First-principles data

SrB2SiS6 (P1, #1), on the lattice of BaB2SiS6
functional: DSH
calculated direct band gap: 4.588 eV

intermetallic MoFe8 (I4/mmm, #139)
functional: PET-OMat-S (machine-learned potential)
ΔH_f: 0.03 eV/atom

HfPtSi (P-62m)
functional: r2SCAN
remark: doubtful
total energy with respect to the F-43m structure: 18.03 meV/atom

Sr2CdSb2 (Cmc21)
functional: HSE06
calculated band gap: 1.25 eV

sodium silver zirconium selenide NaAg3ZrSe4 (P-43m, #215)
functional: PBEsol
electron effective mass: 0.25 m_e

cesium lithium cadmium telluride CsLiCdTe2 (I-4m2, #119)
functional: WC
remark: doubtful: it includes the strain energy of another functional's geometry
ΔH_f: -0.88 eV/atom

titanium cobalt germanide TiCoGe (P63/mmc, #194)
functional: LDA
average volume per atom: 12.7 Å³ per atom

intermetallic Mn2RuGa3 (P4/mmm, #123)
functional: r2SCAN
cell parameter a: 3.031 Å
c: 9.270 Å
volumetric mass density: 8.191 g/cm^3
mean nearest-neighbour distance: 2.624 Å
avg. distance from Ga to its 8 NNs: 2.643 Å

CdPSeS2 (C2/m, #12)
functional: rVV10
average volume per atom: 24.1 Å³ per atom

Ga4InPAs4 (R3m, #160), at 1 GPa
functional: r2SCAN
lowest zone-center optical phonon frequency (negative if imaginary): 39.27 cm-1

MgZnO2 (C2/m), -3% uniaxial strain along [010]
functional: PBEsol
average volume per atom: 9.4 Å³ per atom

intermetallic ZrIrCuAl (F-43m, #216)
functional: HSE12s
remark: without LO-TO splitting
maximum zone-center phonon frequency (no LO-TO splitting): 266 cm-1

InGaSSe (R3m, #160)
functional: WC
remark: doubtful: it includes the strain energy of another functional's geometry
ΔH_f: -0.42 eV/atom

lanthanum ruthenium germanide LaRuGe2 (R-3m, #166)
functional: PBEsol
c44: 62.46 GPa
direction-averaged resistivity scaling figure of merit (ρ_0λ): 12.39 10⁻¹⁶ Ω m²
ρλ figure of merit for basal-plane transport: 10.21 10⁻¹⁶ Ω m²
ρλ figure of merit for c-axis transport: 21.61 10⁻¹⁶ Ω m²

Sn6SSe3Te2 (Pmm2, #25)
functional: PBEsol
ΔH_f: -0.38 eV/atom

HfSSe (P3m1, #156)
functional: r2SCAN+D3(BJ)
average volume per atom: 23.8 Å³ per atom

magnesium vanadium iodide MgVI4 (P2/m, #10)
functional: r2SCAN+D3(BJ)
largest on-site spin moment: 2.794 μ_B

BaCdAu2Zn (F222)
functional: r2SCAN+SOC
ΔH_f: -0.53 eV/atom

lanthanum titanium bismuth oxide LaTiBiO6 (P312, #149), on the lattice of LaZrBiO6
functional: SevenNet-l3i5 (machine-learned potential)
lowest zone-center optical phonon frequency (negative if imaginary): 41.10 cm-1

Ga5AsSb4 (I-4m2, #119)
functional: PET-MAD-S 1.6 (machine-learned potential)
G_Hill: 31.91 GPa
Young's modulus (Voigt–Reuss–Hill average): 79.38 GPa
c11: 99.16 GPa
c12: 18.18 GPa
c13: 37.01 GPa
c33: 81.72 GPa

CsHF (C2/m, #12), at 4.5 GPa
functional: SOGGA
average volume per atom: 17.5 Å³ per atom

intermetallic IrCu3 (Pmmm, #47)
functional: PET-OMAD-S (machine-learned potential)
remark: without LO-TO splitting
maximum zone-center phonon frequency (no LO-TO splitting): 235 cm-1

ScSbO4 (Cmmm, #65)
functional: PET-OMAD-S (machine-learned potential)
B_0: 177 GPa

barium tantalum oxide Ba2Ta2O7 (C2/m, #12)
functional: HSE03+SOC
average volume per atom: 19.8 Å³ per atom

cesium tungsten bromide CsWBr6 (R-3m, #166), +4.5% biaxial strain in the (0001) plane, other dimensions held
functional: SevenNet-l3i5 (machine-learned potential)
E_strain: 3.359 meV/atom
average in-plane stress (σ_xx + σ_yy)/2 (tensile > 0): 0.249 GPa

cubic antiperovskite Ca3GeO
functional: HSE06
cell parameter a: 4.717 Å
volumetric mass density: 3.305 g/cm^3
mean nearest-neighbour distance: 2.554 Å
shortest O–X distance (X in the first shell): 2.358 Å
largest O–ligand distance in the first coordination shell: 2.358 Å
experiment: a = 4.728 Å (diffraction)

intermetallic SrCu2Ga (R-3m, #166)
functional: PBEsol
resistivity ρ at 300 K: 13.7 micro-ohm cm

PtNO2F6 (Cmmm, #65), at 3 GPa
functional: r2SCAN+D3(BJ)
mean density of states in a window of roughly ±0.2 eV centred on E_F: 0.521 states/eV per atom
spin polarization P close to the Fermi level: -93.65 %
largest on-site spin moment: 0.412 μ_B

CuAu-I-type MnPt
functional: PBEsol
average volume per atom: 13.9 Å³ per atom
experiment: volume = 14.66 Å³/atom (diffraction)

intermetallic NiCu2Sn (P4/mmm, #123)
functional: r2SCAN-L
mean density of states in a window of roughly ±0.2 eV centred on E_F: 0.442 states/eV per atom
average v_F: 7.168 10⁵ m/s

intermetallic PtCu2 (Cmcm, #63)
functional: HSE03
mean density of states in a window of roughly ±0.2 eV centred on E_F: 0.245 states/eV per atom

Cd3Sn2SSe4 (Imm2, #44)
functional: PET-OMat-S (machine-learned potential)
remark: without LO-TO splitting
maximum zone-center phonon frequency (no LO-TO splitting): 274 cm-1